Calculated properties

DFT (PBEsol) gives LuGa3O6 (Cm) (remark: doubtful: it relaxed to a cell whose proportions differ from the given one's by over 8%) a hole eff. mass (directional harmonic avg.) of 0.804 m_0, a VRH shear modulus G of 68.70 GPa, an isotropic Young's modulus in the Voigt–Reuss–Hill (VRH) scheme of 176.9 GPa, a VRH Poisson's ratio of 0.288 and a longitudinal sound velocity v$_l$ (polycrystalline) of 5.908 km/s.
r2SCAN meta-GGA gives cubic strontium titanate (Pm-3m, No. 221) (at 8 gigapascals) a theoretical smallest valence-to-conduction band gap at the same k-point of 2.659 eV. Experimentally, SrTiO3 (perovskite, Pm-3m) at ambient pressure has a smallest direct gap of 3.75 eV (ellipsometry).
Stillinger-Weber (force field) predicts that HgZnS$_2$ (P3m1, No. 156) (+3% [11-20] uniaxial strain, lateral dimensions fixed) (remark: without LO-TO splitting) has an ω$_{max}$(Γ) of 436 cm⁻¹.
AM05 predicts that ZrMo$_3$Fe$_3$Sn$_6$ (Cmm2, No. 35) (remark: doubtful: it includes the strain energy of another functional's geometry) has a heat of formation of -0.07 eV per atom.
DFT (PBEsol) gives rutile VO2 (P42/mnm) (+1% uniaxial strain along [100]) a unit-cell parameter c of 2.801 Å, a crystal density of 4.760 g/cc, an average nearest-neighbor distance of 1.906 Å, a minimum distance from V to its nearest neighbors of 1.906 Å, a longest V–X distance (X = first-shell neighbor) of 1.922 Å and a mean transverse strain ε$_{trans}$ of -0.402 %. Measurements on unstrained VO2 (rutile R, P42/mnm) find a = 4.55, c = 2.86 Å (high-temperature phase). Measurements on unstrained VO2 (rutile, P42/mnm) find a density of 4.67 g/cm³.
MACE-MPA-0 (machine-learned potential) predicts that NbSTe (F-43m, No. 216) has an atomic volume of 26.2 Å³ per atom.
DFT (PBE) predicts that In2GaAlN4 (Pmm2) has an a of 3.493 Å, a b of 4.829 Å, a unit-cell parameter c of 6.185 Å, a crystal density of 6.085 g/cc and an average nearest-neighbor distance of 1.984 Å.
r2SCANh gives CoF2 (P42/mnm) a net magnetic moment μ of 0.00 μB/atom.
MACE-MPA-0 (machine-learned potential) predicts that Ti$_3$Fe$_3$Sn$_2$ (P-6m2, No. 187) has a heat of formation of -0.13 eV per atom.
revPBE gives CaLuScTe$_2$Se$_2$ (P2/m, No. 10) a hole eff. mass (directional harmonic avg.) of 0.273 m_0.
mBJ predicts that Ga$_2$Al$_2$SiO$_8$ (Cm, No. 8) (under biaxial strain of -0.75% in the (001) plane) has a hole eff. mass (directional harmonic avg.) of 4.325 m_0.
DFT (PBE) gives Fe$_2$Pt$_3$Ni$_3$ (Cmmm, No. 65) (+1.5% axial strain in the [010] direction) a density of states N(E) averaged over approximately E$_F$ ± 0.2 eV of 0.836 states/eV per atom, a spin polarization P close to the Fermi level of -56.08 %, a highest spin magnetic moment among all atomic sites of 3.117 Bohr magnetons, an energy relative to the unstrained structure of 1.679 meV/atom and a uniaxial stress (tension positive) of 2.794 GPa.